Simulation summary

We ran r2SCAN on La15Al16O48 (R32, no. 155) and found that its formation energy is -3.49 eV atom⁻¹.
When H_i in AuScS2 (R-3m, no. 166) is calculated with r2SCAN, against HSE06's band edges, the defect donor level below the conduction band edge is 1.12 eV, the acceptor level position above E_v is 1.60 eV, the trap depth of the deepest defect level, relative to the nearest band edge is 1.03 eV and the H⁺ interstitial formation energy at the valence band edge is 0.73 eV.
We ran PBEsol on a (411)-oriented VW4Ge2Si surface (I4/mcm, no. 140) and found that its WF is 4.47 eV.
We ran r2SCAN on TaPd6Al (P4/mmm, no. 123) and found that its calculated density is 11.83 g/cm³, its ΔE vs. competing phases is -9 meV per atom, its cohesive energy is 5.11 eV atom⁻¹ and its total DOS at the Fermi energy is 0.13 per eV per atom.
When GaTe3 (P-3m1, no. 164) is calculated with r2SCAN+D4, the net magnetization is 0.00 Bohr magnetons per atom.
When Mg2SiO4 (Pmma) is calculated with r2SCAN, the self-trapping energy for holes is 0.75 eV and the STH level depth is 1.81 eV.
When SnGe3O8 (P-421m, no. 113) is calculated with r2SCAN, the atomic volume is 10.0 Å^3/atom.
We ran RPA, on RPBE's structures on a (111)-oriented HfTiRu2 surface (P4/mmm, no. 123) (sites: 2) and found that its E_ads^RPA(CO) is -1.88 eV.
When SiAs (silicon arsenide) (R3m, no. 160) is calculated with HSE06+D3, the net magnetization is 0.00 Bohr magnetons per atom.
We ran r2SCAN+rVV10 on olivine-type calcium thiosilicate and found that its formation energy is -1.78 eV atom⁻¹.
We ran r2SCAN on H_i in L12 Mg3In (Pm-3m, no. 221) and found that its binding energy (BE) of one additional H atom is -0.14 eV, its V(host + one H atom) − V(host) is -0.4 Å^3 and its ΔM_tot of the cell on adding one H atom is 0.00 μB.
We ran r2SCAN on GeV2O4 (Fd-3m, no. 227) and found that its atomic volume is 10.6 Å^3/atom.
We ran r2SCAN on HfTi2O6 (I41/amd, no. 141) and found that its calculated density is 5.57 g/cm³, its ΔE vs. competing phases is 35 meV per atom and its cohesive energy is 7.09 eV atom⁻¹.
When the (11-2) surface of BiTeSe4 (P2/m) is calculated with optB86b-vdW (remark: perhaps lowered by a distortion), the surface energy per unit area is 0.34 J/m².
When a (20-3)-oriented AsSBr surface (P21/c, no. 14) is calculated with r2SCAN+rVV10, the surface energy per unit area is 0.16 J/m².
We ran r2SCAN+rVV10 on (As4S5)(S8)3 (P1, no. 1) and found that its calculated density is 2.25 g/cm³, its ΔE vs. competing phases is 36 meV per atom and its cohesive energy is 3.09 eV atom⁻¹.
We ran r2SCAN on the (10-12) surface of Ag3Al2C (P63/mmc) and found that its surface energy per unit area is 1.00 J/m².
We ran HSE06+D3 on AgPb3F8 (P4/mbm, no. 127) and found that its formation energy is -2.07 eV atom⁻¹.
We ran r2SCAN+rVV10 on NaGa5S8 (P-4) and found that its net magnetization is 0.00 Bohr magnetons per atom.
When a (10-1)-oriented Mg6TiO8 surface (C2/m, no. 12) is calculated with r2SCAN, the surface energy per unit area is 1.11 J/m².
When a (130)-oriented Ta3GaN surface (Cmcm, no. 63) is calculated with r2SCAN, the surface energy per unit area is 1.72 J/m².
We ran r2SCAN on Zr2CoSb2 (F-43m) and found that its atomic volume is 21.4 Å^3/atom.
When Nb3N (Pnma, no. 62) is calculated with r2SCAN, the atomic volume is 15.1 Å^3/atom.
When orthorhombic BaZn2As2 is calculated with r2SCAN+rVV10, the calculated band-gap energy is 0.46 eV. In experiments on BaZn2As2 (tetragonal ThCr2Si2-type (beta), I4/mmm), the band gap is 0.23 eV (ceramic, four-probe dc conductivity).